DFT results

| Crystal | Symmetry | Case | Functional | Theoretical band gap [eV] | measured |
|---|---|---|---|---|---|
| MoSSe | P-6m2 | +2% biaxial strain in the (0001) plane | GGA-PBE | 0.29 | MoSSe (Janus 1H monolayer, P3m1): optical gap 1.75 eV (monolayer, 77 K, photoluminescence) |
| magnesium zinc oxide (MgZn3O4) | P3m1, #156 | - | GW (G₀W₀@PBEsol) | 2.55 | MgZn3O4 (alloy, P63mc): band gap 3.83 eV (film, optical absorption) |
| B1 Ga1 N1 P1 | P3m1, #156 | - | GW (G₀W₀@PBEsol) | 1.51 | - |
| Ge1 Hf1 O8 Si2 | I-4m2, #119 | - | HSE06@PBE | 2.87 | - |
| MgZn2O3 | P3m1 | at 16 GPa | GW (G₀W₀@PBE) | 3.06 | MgZn2O3 (alloy, P63mc): band gap 3.99 eV (film, optical transmission) |
| gallium sulfide (GaS) | - | sheet | HSE06 hybrid DFT | 3.39 | - |
| B2 N1 P1 | R3m, #160 | (11-20) in-plane biaxial strain of -0.8% | r2SCAN meta-GGA | 0.29 | - |
| indium gallium phosphide (In3Ga2P5) | I-4m2, #119 | uniaxially strained by -1.2% along [100] | GGA-PBE | 0.68 | - |
| strontium titanium niobium oxide (Sr2TiNbO6) | Fm-3m, #225 | uniaxially strained by +1.5% along [110] | GGA-PBE | 0.00 | - |
| GaScN2 | P3m1 | on the lattice of GaAlN2 | HSE06 hybrid DFT | 4.53 | - |
| C5 Si4 Sn1 | I-4m2, #119 | at p = 5 GPa | HSEsol | 1.90 | - |
| Pt1 S1 Se1 | C2/m, #12 | (010) in-plane biaxial strain of +4.5% | optB88-vdW | 0.17 | - |
| Ge3 N8 Si3 | Pm, #6 | uniaxial strain ∥ [001]: +1%, transverse dimensions constant | HSE06@PBE | 4.56 | - |
| Pb3 S1 Te2 | P-3m1, #164 | - | HSE06 hybrid DFT | 1.05 | - |
| HfWO5 | I4mm | at 10 GPa | HSE06@PBE | 3.49 | - |
| W2SSe3 | P-3m1 | - | r2SCAN meta-GGA | 0.70 | - |
| Br1 I3 Sn2 | P3m1, #156 | - | HSE06@PBE | 2.28 | - |
| Ge5C3 | P-43m | +2% uniaxial strain along [001], other dimensions held | B3LYP | 0.55 | - |
| scandium aluminum nitride (ScAlN2) | R-3m, #166 | - | rSCAN | 1.13 | - |
| Ti3SiSe8 | C2/m | - | r2SCAN meta-GGA | 0.00 | - |
| alpha-NaH2N | Fddd | +1.5% uniaxial strain along [001] | PBEsol+D3(BJ) | 1.93 | - |
| C2 Si1 Ti1 | P63mc, #186 | with the lattice vectors of ZrSiC2 | GGA-PBE | 1.21 | - |
| sodium lanthanum tin oxide (NaLaSn2O6) | Imm2, #44 | - | GGA-PBEsol | 2.14 | - |
| PdSe | P42/m | -3% biaxial strain in the (001) plane | GGA-PBE | 0.00 | unstrained PdSe (P42/m): band gap 0.2 eV (thermal gap) |
| Ag2Cu3InSn2 intermetallic | Pm, #6 | - | GGA-PBE | 0.00 | - |
| As1 Nb4 P3 | Pmm2, #25 | (001) in-plane biaxial strain of +1% | r2SCAN meta-GGA | 0.00 | - |
| LiF | Fm-3m | at 10 GPa | GLLB-SC | 16.20 | LiF (Fm-3m) at ambient pressure: band gap 13.7 eV (single crystal, direct) |
| Ni4SiGe3 | Pmn21 | -1.5% uniaxial strain along [001] | GGA-PBEsol | 0.00 | - |
| Al1 B1 N2 | P3m1, #156 | - | PBE0 | 6.32 | - |
| tungsten molybdenum oxide (W3MoO12) | Pmm2, #25 | uniaxial strain ∥ [001]: +3%, transverse dimensions constant | HSE06@PBE | 1.99 | - |
| titanium carbide (TiC) | P63mc, #186 | with the lattice vectors of SnC | HSE06+SOC | 1.70 | - |
| cubic perovskite CsCaF3 | - | +1.12% shear, axes [110] and [001] | PBE0@PBE | 10.16 | - |